DFT results

Q: What does r²SCAN+D3(BJ)-ATM+SOC give for the (100) HfPdCuSi2 surface [I-4m2, #119] (7.5 Å thin film)?
A: The WF is 4.31 eV.

Task: estimate the r²SCAN+D3(BJ) result for the (010) MgZn4O5 surface [Immm, #71] (8.5 Å thin film).
Answer: calculated lowest direct bandgap 1.821 eV
Measurements on Zn0.8Mg0.2O (alloy, Fm-3m) find a smallest direct gap of 4.73 eV (film, abstract says band gap).

Q: What does r²SCAN+SOC give for Pb substituting for W in WAl12 [Im-3] (1 in 4) (remark: doubtful: it includes the strain energy of another functional's geometry)?
A: The substitution energy E_sub is 3.87 eV.

Task: estimate the GGA-PBEsol result for a neutral missing Mg atom (VMg) in MgAl4O7 [C2/c, #15] (vs. pure elements, 48 atoms/cell).
Answer: formation enthalpy 9.84 eV